Calculated properties

HSE06@PBE run on CuPt-ordered In0.5Ga0.5P in #160, +1.5% equibiaxial strain in (0001) finished: calculated band gap = 1.3 eV; vs lab value: unstrained In0.5Ga0.5P (R3m): band gap 1.8 eV (spontaneously ordered sample, approximate value)
HSE06@PBE run on tetragonal CsY2CAs in #99, +1% equibiaxial strain in (001) finished: calculated band gap = 1.2 eV
DFT-r2SCAN run on Pd3In3Sn2 in R3m, at 6 GPa finished: calculated band gap = 0.0 eV
DFT-PBEsol run on cubic Li2AgSb in #216 finished: calculated band gap = 0.3 eV
DFT-HSE06 run on rhombohedral ordered In0.75Al0.25N in #160 finished: calculated band gap = 1.1 eV
GW (G0W0@PBE) run on 2H-aluminum nitride, +2.4% uniaxial strain parallel to [0001] finished: calculated band gap = 5.6 eV; vs lab value: unstrained AlN (2H, P63mc): band gap 6.2 eV (direct)
r2SCAN+rVV10 run on monoclinic chromium(II) bromide in #12, under an applied pressure of 6 GPa (remark: not the ground state) finished: calculated band gap = 0.3 eV
HSE06@PBE run on trigonal calcium magnesium nitride in #164 finished: calculated band gap = 3.3 eV; vs lab value: band gap 3.2 eV (trigonal P-3m1, powder, 300 K, diffuse reflectance)
DFT-HSE06 run on trigonal ScInAlN3 in #156 finished: calculated band gap = 2.9 eV
DFT-HSE06 run on trigonal Cu2InAlO4 in #164 finished: calculated band gap = 2.0 eV
DFT-HSE06 run on tetragonal nickel oxide in #129, fixed GeO cell finished: calculated band gap = 2.9 eV; vs lab value: unstrained NiO (rocksalt (cubic), Fm-3m): band gap 4.3 eV
PBE+D3 run on monoclinic ordered GaP0.25As0.75 in #6 finished: calculated band gap = 0.9 eV; vs lab value: GaP0.25As0.75 (alloy, F-43m): band gap 1.72 eV (film, photoluminescence)
DFT-PBE run on orthorhombic SnCdSeTe in #25 (remark: doubtful: the gap is so narrow that the bands may be crossed or inverted) finished: calculated band gap = 0.1 eV
r2SCAN+D3(BJ) run on Sn5ZnO6 in Pm finished: calculated band gap = 0.7 eV
AM05 run on trigonal Hg3SeTe2 in #164 finished: calculated band gap = 0.0 eV
PBE0@PBE run on molybdenum trioxide, sheet, biaxial strain ε∥ = +0.75% finished: calculated band gap = 4.0 eV
PBE+D3(BJ) run on hexagonal NbMo2TaS8 in #187 finished: calculated band gap = 0.0 eV
DFT-PBE run on orthorhombic HfWCo in #69, -0.75% equibiaxial strain in (100) finished: calculated band gap = 0.0 eV
DFT-PBE run on TiReTe4 in P-6m2, at 3 GPa finished: calculated band gap = 0.0 eV
GW (G0W0@PBE) run on cubic Rb2PtH6 in #225, fixed Cs2PtH6 cell finished: calculated band gap = 6.6 eV
PBEsol0 run on monoclinic Hg3S2Te in #5, ordered, space group P1, 13% unlike pairs finished: calculated band gap = 1.6 eV
DFT-PBEsol run on rhombohedral BaCaTi2O6 in #160 finished: calculated band gap = 2.3 eV
DFT (LDA) run on NaI in I41/amd finished: calculated band gap = 2.4 eV; vs lab value: NaI (Fm-3m): band gap 5.8 eV
optB88-vdW run on orthorhombic InNbZr2H6 in #38, under an applied pressure of 1.5 GPa finished: calculated band gap = 0.0 eV
PBE+D3(BJ) run on monoclinic ordered MoS1.5Se0.5 in #12, -0.8% equibiaxial strain in (100) finished: calculated band gap = 0.7 eV; vs lab value: MoS1.5Se0.5 (alloy, P63/mmc): optical gap 1.79 eV (1 layer, photoluminescence)
DFT (LDA) run on monoclinic NbPtS4 in #10 finished: calculated band gap = 0.0 eV
optB88-vdW run on rhombohedral tungsten trioxide in #167 finished: calculated band gap = 0.6 eV; vs lab value: WO3 (P21/c): band gap 2.8 eV (n-type)
GFN1-xTB (tight binding) run on tetragonal ordered Sn0.1Si0.4Ge0.5 in #82, +1% uniaxial strain parallel to [001] finished: calculated band gap = 0.4 eV
DFT-PBE run on tetragonal ordered Ti0.25Zr0.75O2 in #139, under an applied pressure of 2 GPa finished: calculated band gap = 1.7 eV
DFT-r2SCAN run on ordered HfS1.5Se0.5, sheet finished: calculated band gap = 1.3 eV
PBE0@PBE run on CaAl2SnO6 in R32, at 5 GPa finished: calculated band gap = 3.5 eV
PBE0@PBE run on wurtzite lithium fluoride, -1% equibiaxial strain in (0001) finished: calculated band gap = 10.7 eV; vs lab value: unstrained LiF (Fm-3m): band gap 13.6 eV (direct)